MoSSe in P6̄m2, hexagonal; GW (G₀W₀@PBE) (remark: doubtful); theoretical electronic band gap 0.20 eV [measured: MoSSe (P3m1): optical gap 1.68 eV (film, 1 layer, photoluminescence)]
In₃SbSe₆, 2D sheet; r2SCAN+rVV10 (remark: doubtful); electron affinity χ 5.56 eV